Simulation summary

| compound | symmetry | system | functional | remark | result | measured |
|---|---|---|---|---|---|---|
| In4NSbPAs | Cm | +1.5% uniaxial strain along [010] | PBEsol | - | V/N 25.1 Å3/atom | - |
| tetragonal LaPtSi₃ | I4mm | on the lattice of LaPtGe3 | r²SCAN | - | lowest optical-branch frequency at the BZ center (negative for an imaginary mode) 78.46 cm⁻¹ | - |
| rhombohedral CsAg₂CeCl₆ | R3 | - | PBEsol | - | heat of formation -1.47 eV/atom | - |
| trigonal YInCu₂O₄ | P3̄m1 | 1 + 1 superlattice | HSE06 | - | computed energy band gap 1.94 eV | - |
| triclinic MnScAlS₂Se₂ | P1 | - | PBEsol | doubtful | electron effective mass 1.32 mₑ | - |
| rhombohedral Ta₂V₂W₃ | R3̄m | - | HSE06 | - | density of states within about 0.2 eV of the Fermi energy 0.790 states/eV per atom | - |
| Ruddlesden-Popper Sr₃Fe₂O₆ | I4/mmm | - | r²SCAN | not the ground state | V/N 13.8 Å3/atom | - |
| monoclinic silver tetrachloroaurate (AgAuCl₄) | C2/c | +2% biaxial strain in the (001) plane | LDA | - | V/N 21.8 Å3/atom | unstrained AgAuCl4 (C2/c): volume 24.88 Å³/atom (diffraction) |
| In2Al5Sb7 | R3m | on the lattice of In2Ga5Sb7 | MACE-MPA-0 (machine-learned potential) | - | lowest optical-branch frequency at the BZ center (negative for an imaginary mode) 23.98 cm⁻¹ | - |
| tetragonal LaNiSi | I4₁md | - | LDA | - | V/N 19.3 Å3/atom | - |
| orthorhombic Ge₇C | Amm2 | +0.8% biaxial strain in the (001) plane | HSE12 | - | V/N 20.0 Å3/atom | - |
| trigonal TiMo₂AlN₄ | P3m1 | - | r²SCAN | - | calculated density 5.770 g/cm3; mean nearest-neighbor separation 1.905 Å; unit-cell parameter a 3.103 Å; lattice constant c 11.14 Å; mean bond length between the Ti site and its 4 nearest neighbours 1.916 Å | - |
| tetragonal germanium arsenide | - | - | PBEsol | without LO-TO splitting | top zone-centre optical mode 225 cm⁻¹ | GeAs (C2/m): highest zone-centre phonon 308 cm⁻¹ (single crystal, polarized Raman) |
| stannite-type copper zinc germanium selenide | - | - | r²SCAN | - | unit-cell parameter a 5.579 Å; lattice constant c 11.19 Å; calculated density 5.540 g/cm3; mean nearest-neighbor separation 2.405 Å | a = 5.606 Å (reported as stannite, Cu/Zn disorder likely, X-ray diffraction), density 5.52 g/cm³ (stannite, X-ray) |
| orthorhombic YAgTe₂ | P2₁2₁2₁ | - | LDA | doubtful: it includes the strain energy of another functional's geometry | heat of formation -0.86 eV/atom | - |
| monoclinic PtNb₂S₄Se₂ | C2/m | - | HISS | - | computed energy band gap 0.00 eV | - |
| monoclinic Ba₂LaNbO₆ | C2/m | +2% uniaxial strain along [010] | PBEsol | - | V/N 16.0 Å3/atom | unstrained Ba2LaNbO6 (C2/m): volume 15.61 Å³/atom (300 K, diffraction) |
| trigonal RbPtO₆Cl | P312 | -0.5% uniaxial strain along [0001] | optB88-vdW | - | computed energy band gap 0.89 eV | - |
| orthorhombic AuSn | Pnma | - | r²SCAN | - | V/N 22.0 Å3/atom | AuSn (P63/mmc): volume 22.35 Å³/atom (diffraction) |
| orthorhombic BaSeI | Immm | - | rVV10 | - | heat of formation -1.78 eV/atom | - |
| tetragonal TiNbAu | P4/nmm | +0.8% uniaxial strain along [100] | r²SCAN | - | lowest optical-branch frequency at the BZ center (negative for an imaginary mode) 82.83 cm⁻¹ | - |
| tetragonal ScRu₂GeP | I4mm | - | PBEsol | without LO-TO splitting | top zone-centre optical mode 440 cm⁻¹ | - |
| SrCdBiF | P4/nmm | - | PBEsol | - | computed energy band gap 0.40 eV | - |
| tetragonal potassium uranate (K₂UO₄) | I4/mmm | - | r²SCAN+D3(BJ) | - | lowest optical-branch frequency at the BZ center (negative for an imaginary mode) 101.8 cm⁻¹; relative permittivity ε_r (electronic contribution, averaged over directions) 3.580; n_∞ (orientational average) 1.892; optical birefringence (extraordinary minus ordinary) -0.241 | - |